Calculated properties

[PBEsol] Mg5CdZn4Sn2 in I4/mmm, tetragonal, biaxially strained by +2.4% in the (001) plane: lowest optical phonon at the zone centre (negative if imaginary) = 27.23 cm⁻¹
[r2SCAN] YZrAs in I4/mmm, tetragonal: density of states within about 0.4 eV of the Fermi level = 0.804 states/eV per atom
[HSEsol] ScInSSe in R3m, rhombohedral: calculated band gap = 0.41 eV
[PBEsol] A15 Ta3Pt: density of states within about 0.2 eV of the Fermi level = 1.230 states/eV per atom, shear modulus (Hill average) = 104.3 GPa, Young's modulus (Hill average) = 273.7 GPa, elastic constant C11 = 464.3 GPa, elastic constant C12 = 131.9 GPa, elastic constant C44 = 75.64 GPa
[r2SCAN] FeAs2 in Pnnm, at 4 GPa: volume = 14.6 Å³ per atom [lab value: FeAs2 (Pnnm) at ambient pressure: volume 15.24 Å³/atom (diffraction)]
[PBEsol] beta-MoB2 in R-3m, at 2.5 GPa: density of states within about 0.2 eV of the Fermi level = 0.306 states/eV per atom
[r2SCAN] LaPdIn2 in Cmcm, orthorhombic: volume = 23.8 Å³ per atom [lab value: volume 23.24 Å³/atom (diffraction)]
[r2SCAN] Ga in Cmcm, at 9 GPa: density of states within about 0.2 eV of the Fermi level = 0.286 states/eV per atom, mean Fermi velocity = 15.30 10⁵ m/s
[HSE06] MgCdZn2TeS3 in Cm, monoclinic: calculated band gap = 2.11 eV
[r2SCAN+D3(BJ)-ATM+SOC] TaNbPd2 in P4/mmm: volume = 15.9 Å³ per atom
[PBEsol] CuSi2P3 in Imm2, at 12 GPa: volume = 16.1 Å³ per atom
[r2SCAN+D3(BJ)] Ba2TlO3Br in P4/nmm: volume = 20.9 Å³ per atom
[HSE06] PdRh2Zn in I-4m2, tetragonal: energy of formation = -0.27 eV per atom
[r2SCAN] Y3HfAl8 in P3m1, trigonal: density = 4.717 g/cm³, mean distance to the nearest neighbour = 2.853 Å, lattice constant a = 5.430 Å, lattice constant c = 9.113 Å, mean distance from the Y site to its 16 nearest neighbours = 3.256 Å
[HISS+SOC] TaNb2S2Se4 in P3m1, trigonal, at the lattice parameters of TaPt2S2Se4: density of states within about 0.2 eV of the Fermi level = 0.626 states/eV per atom
[LDA] Nb2VRh in P4/mmm, tetragonal: energy of formation = -0.23 eV per atom
[PBEsol] La2AsSb in P4/mmm: elastic constant C33 = 154.6 GPa, elastic constant C44 = 22.43 GPa, Poisson's ratio (Hill average) = 0.261, longitudinal speed of sound in a polycrystal = 4.184 km/s, transverse speed of sound in a polycrystal = 2.382 km/s, elastic Debye temperature = 250.6 K
[rVV10] Sn2SSe3 in C2/m, monoclinic: volume = 26.3 Å³ per atom
[PET-MAD-S 1.6 (machine-learned potential)] Zr2PdAu in P4/mmm, tetragonal: lowest optical phonon at the zone centre (negative if imaginary) = 65.11 cm⁻¹
[r2SCAN+D3(BJ)] 4Hb-TaS2 (remark: without LO-TO splitting): top optical phonon = 400 cm⁻¹ [lab value: TaS2 (2H, P63/mmc): highest zone-centre phonon 404 cm⁻¹ (single crystal, 300 K, Raman spectroscopy)]
[r2SCAN] Zr3HfCN3 in Amm2, orthorhombic: density of states within about 0.2 eV of the Fermi level = 0.269 states/eV per atom
[PBEsol] Ge2STe in Cm, monoclinic, biaxially strained by +0.5% in the (001) plane: lowest optical phonon at the zone centre (negative if imaginary) = 57.75 cm⁻¹, mean lattice thermal conductivity at 300 K = 1.457 W/(m K), mean lattice thermal conductivity at 300 K with a single isotope of each element = 1.467 W/(m K)
[HSE06+D3] InSiTe3 in P-31m, trigonal, biaxially strained by +1.6% in the (0001) plane: strain normal to the (0001) plane = -0.981 %
[LDA] NaCl-type ScSe, biaxially strained by -1% in the (001) plane: volume = 18.8 Å³ per atom [lab value: unstrained ScSe (Fm-3m): volume 20.09 Å³/atom (diffraction)]